formula	space group	case	theory	remark	result	experimental value
cubic krypton	Fm3̄m	external pressure of 4.5 GPa	HSE06+D3	-	calculated smallest direct gap 9.051 eV	Kr (solid, Fm-3m) at ambient pressure: band gap = 11.61 eV
In3AlP2Sb2	P3m1	+0.5% biaxial strain in the (10-10) plane	r²SCAN	-	spectral reflectance at 589 nm 35.96 %; real part of the complex refractive index at 589 nm 3.938; Im(ñ) at 589 nm 0.460; real part of the complex refractive index at 193 nm 1.122; Im(ñ) at 193 nm 2.345	-
Ga2Ti2O7	C2/m	-	HSE	-	density 4.372 g/cm^3; mean nearest-neighbor separation 1.831 Å; length of lattice vector a 6.291 Å; b-axis lattice constant 8.381 Å; unit-cell edge length c 5.134 Å; β (conventional cell) 103.0 °	-
cubic IrPb₂	Fm3̄m	cell parameters taken from IrSn₂	r²SCAN	-	calculated band gap E_g 0.00 eV	-
MoIrAu	P21/m	-	TM	-	ΔE_f 0.04 eV/atom	-
Mn4Si7	P-4c2	-0.8% uniaxial strain along [001]	HISS	-	calculated smallest direct gap 1.575 eV	Mn4Si7 (P-4c2): smallest direct gap = 0.9 eV (film, optical absorption)
tetragonal LiZn₂GaS₄	I4̄2m	-	MACE-MPA-0+D3(BJ) (machine-learned potential)	-	elastic constant C44 42.60 GPa; Poisson's ratio ν_H in the Hill approximation 0.319; v_L (polycrystal) 5.371 km s⁻¹; polycrystalline transverse sound velocity 2.769 km s⁻¹; elastic Debye temperature θ_D 342.8 K	-
trigonal W₂Re₂Se₅Te₃	P3m1	-	r2SCAN+D3(BJ)	-	magnetization M 0.11 μ_B/atom	-
rhombohedral NiLi₂Mn₂O₆	R3	-	PET-OMat-S+D3(BJ) (machine-learned potential)	-	K_0 103 GPa	-
monoclinic PbHg₄S₃Se₂	C2/m	-	LDA	-	DOS near E_F (about ±0.2 eV) 0.120 states/eV per atom	-
cubic Cs₂RbLaF₆	Fm3̄m	-	SOGGA	without LO-TO splitting	top zone-centre optical mode 468 1/cm	-
hexagonal SrZnSi	P6̄m2	-	GGA-PBEsol	-	calculated band gap E_g 0.00 eV	-